Calculated properties

HfTiVN3 [P-3m1], P-3m1 order with 33% unlike pairs | PBE | density of states within about 0.4 eV of the Fermi energy 0.519 states/eV per atom
PdCs<sub>2</sub>I<sub>6</sub> [Fm-3m] | PBEsol | cell volume per atom 38.8 Å3/atom
Ni<sub>2</sub>CoSi<sub>6</sub> [Immm], pressurized to 2.5 GPa | r2SCAN | density of states within about 0.2 eV of the Fermi energy 0.119 states/eV per atom
chalcopyrite AgGaSe2 [I-42d], +1.6% uniaxial strain along [100] | PET-OMat-S (machine-learned potential) | cell volume per atom 25.9 Å3/atom [lab value: unstrained AgGaSe2 (I-42d): volume 24.26 Å³/atom (diffraction)]
Ga<sub>2</sub>HfCo<sub>2</sub> [I4/mmm], +2% uniaxial strain parallel to [001] | SevenNet-l3i5 (machine-learned potential) | strain energy per atom 0.990 meV/atom | axial stress under uniaxial loading (tensile positive) 1.143 GPa
HfZrPb<sub>2</sub>O<sub>6</sub> [Pmm2] | PBEsol | enthalpy of formation -2.61 eV/atom
ZnGePSb [Pmm2] | PET-MAD-S 1.6 (machine-learned potential) | bulk modulus B<sub>0</sub> 61 GPa
Heusler SnCo<sub>2</sub>Ti [Fm-3m] | vdW-DF-cx | average band velocity magnitude at E<sub>F</sub> 2.177 10⁵ m/s | maximum local spin moment 0.859 Bohr magnetons [lab value: ordered moment 1.03 μB (for Co, Moment per Co)]
Sn<sub>3</sub>HfO<sub>8</sub> [P2] | SevenNet-0 (machine-learned potential) | enthalpy of formation -2.14 eV/atom
SnGe<sub>3</sub>Si<sub>8</sub> [P3m1] | GFN1-xTB (tight binding) (remark: without LO-TO splitting) | highest Γ-point phonon frequency 451 cm⁻¹
WCu [P4/mmm], -3% biaxial strain in the (001) plane | rev-vdW-DF2 (remark: doubtful) | strain energy per atom 21.59 meV/atom
HfTi5C3N3 [Pm] | WC | density of states within about 0.4 eV of the Fermi energy 0.310 states/eV per atom
Al<sub>2</sub>NP [P3m1], biaxial ε<sub>∥</sub> = -1.5%, (10-10) plane | PBE | lowest zone-center optical phonon frequency (negative if imaginary) 142.7 cm⁻¹
Ti<sub>3</sub>Hf<sub>2</sub>O<sub>10</sub> [R-3m], pressurized to 5 GPa | PBE | volumetric strain -1.944 %
K3Cl2Br [P-6m2], P-6m2 order with 19% unlike pairs | MACE-MPA-0+D3(BJ) (machine-learned potential) | cell volume per atom 32.7 Å3/atom
Co<sub>2</sub>IrTiSi<sub>4</sub> [Pm] | SevenNet-l3i5 (machine-learned potential) | lowest zone-center optical phonon frequency (negative if imaginary) 82.79 cm⁻¹
HfAl [P-6m2] | PBEsol | density of states within about 0.2 eV of the Fermi energy 1.092 states/eV per atom | average band velocity magnitude at E<sub>F</sub> 3.743 10⁵ m/s
SiO<sub>2</sub> (silicon(IV) oxide) [I4<sub>1</sub>/amd] | r2SCAN+D3(BJ) (remark: doubtful: it includes the strain energy of another functional's geometry) | enthalpy of formation -2.89 eV/atom [lab value: SiO2 (alpha quartz, P3121): formation enthalpy -910.94 kJ/mol]
Ni<sub>2</sub>MnLi<sub>3</sub>O<sub>6</sub> [C2/m] | PBE+U | magnetic moment 0.50 Bohr magnetons per atom
TaRuCN [P6<sub>3</sub>mc] | SevenNet-l3i5 (machine-learned potential) | cell volume per atom 12.0 Å3/atom
W3MoO12 [P4/mmm], +2% biaxial strain in the (110) plane, other dimensions held | LDA | mean in-plane normal stress in the tension-positive convention 10.67 GPa
VTaS<sub>2</sub>Se<sub>2</sub> [P3m1], in the unit cell of TaMoS<sub>2</sub>Se<sub>2</sub> | PBE+D3(BJ) | magnetic moment 0.15 Bohr magnetons per atom
LaAuAl3 [I4mm], at 3 GPa | PBEsol | a 4.292 Å | lattice constant c 10.77 Å | crystallographic density D<sub>x</sub> 6.982 g/cm3 | avg. NN distance r<sub>NN</sub> 2.633 Å | shortest bond length from La to its first coordination sphere 3.193 Å | longest center-to-vertex distance in the La coordination polyhedron 3.915 Å [lab value: LaAuAl3 (I4mm) at ambient pressure: a = 4.366 Å (295 K)]
CrTe2, sheet | PBEsol | a 3.633 Å | avg. NN distance r<sub>NN</sub> 2.671 Å | thickness d from the bottommost to the topmost atom 3.308 Å
rock-salt stannous telluride [Fm-3m] | PBEsol | a 6.290 Å | crystallographic density D<sub>x</sub> 6.575 g/cm3 | avg. NN distance r<sub>NN</sub> 3.145 Å | shortest bond length from Te to its first coordination sphere 3.145 Å | longest center-to-vertex distance in the Te coordination polyhedron 3.145 Å [lab value: a = 6.302 Å (NaCl type, 300 K, Te-saturated), density 6.48 g/cm³]
AlIn<sub>3</sub>Sb<sub>3</sub>As [R3m] | PET-MAD-S 1.6 (machine-learned potential) | bulk modulus B<sub>0</sub> 48 GPa
NbTaK<sub>2</sub>O<sub>6</sub> [P4/mmm], pressurized to 15 GPa | PBE | a 3.934 Å | lattice constant c 7.868 Å | crystallographic density D<sub>x</sub> 6.111 g/cm3 | avg. NN distance r<sub>NN</sub> 2.127 Å | shortest bond length from K to its first coordination sphere 2.774 Å | longest center-to-vertex distance in the K coordination polyhedron 2.789 Å
Ge<sub>5</sub>SiP<sub>6</sub> [Cm] | PBE+D3(BJ) | cell volume per atom 19.6 Å3/atom
CrS2, sheet | HSE06 | maximum local spin moment 2.835 Bohr magnetons
PbZnSe2 [R-3m] | PET-OMAD-S (machine-learned potential) | Voigt–Reuss–Hill shear modulus 20.17 GPa | VRH-averaged elastic modulus E 54.57 GPa | C11 80.75 GPa | C12 52.71 GPa | C13 46.90 GPa | C33 104.1 GPa
Ge<sub>3</sub>Si<sub>3</sub>N<sub>8</sub> [Imm2], biaxial ε<sub>∥</sub> = +3%, (001) plane | optB86b-vdW | computed lowest direct bandgap 1.918 eV
InGa<sub>7</sub>P<sub>8</sub> [P3m1] | PBEsol | cell volume per atom 20.7 Å3/atom